## ScZrW4 (F-43m)
SCAN results
calculated band gap: 0.00 eV

## Hf2PtSe4Te2 (Cm)
rVV10 results
volume per atom: 26.4 A^3/atom

## In2Al2AsSb3 (P-4m2)
HSEsol results
softest optical mode frequency at q = 0 (negative if unstable): 48.42 1/cm

## wolframite-type ScTaO4 (P2/c), +0.75% (010) biaxial strain
HSE12s results
softest optical mode frequency at q = 0 (negative if unstable): 121.8 1/cm

## ZrTiAg (P4/mmm)
SevenNet-l3i5 (machine-learned potential) results
enthalpy of formation: -0.09 eV/atom

## In2Al2N3As (Pmm2)
PET-OMat-S (machine-learned potential) results
volume per atom: 15.7 A^3/atom

## Ba2InBiO6 (Fm-3m)
r²SCAN results
softest optical mode frequency at q = 0 (negative if unstable): -108.0 1/cm

## NiCuIn4 (P4/mmm)
PBEsol results
bulk modulus B0: 84 GPa

## LuIn3GaN5 (R3m)
AM05 results
calculated lowest direct bandgap: 0.334 eV

## ScAlCO (R-3m)
MACE-MPA-0 (machine-learned potential) results
volume per atom: 11.7 A^3/atom
measured: volume = 11.55 Å³/atom (293 K, diffraction)

## In4P3Sb (Amm2), +1.5% (100) biaxial strain
GFN1-xTB (tight binding) results
elastic strain energy: 3.788 meV atom⁻¹
avg. in-plane stress (+ = tension): 1.432 GPa

## InAl3P2SbAs (Amm2), at p = 3 GPa
SG4 results
remark: without LO-TO splitting
highest-frequency Γ mode without LO–TO splitting: 421 1/cm

## Cs2KRbSe2 (P-4m2)
HSE06 results
cell parameter a: 5.803 Å
lattice parameter c: 8.205 Å
theoretical density: 3.295 g/cm^3
mean NN distance: 3.547 Å
Se–neighbour distance averaged over the 8 closest atoms: 3.554 Å

## W2Ru3Cu3 (Amm2)
PET-OMAD-S (machine-learned potential) results
bulk modulus B0: 262 GPa

## YSF (Pnma)
PBEsol results
theoretical density: 3.874 g/cm^3
mean NN distance: 2.408 Å
cell parameter a: 11.44 Å
b-axis lattice constant: 3.962 Å
lattice parameter c: 5.296 Å
average distance from the S site to its 5 nearest neighbors: 2.793 Å
measured: YSF (hexagonal β, P63/mmc): density = 3.97 g/cm³ (X-ray density)

## Ba2Cu2SSe2 (C2/m)
PBEsol results
remark: doubtful
static dielectric constant κ: 18.4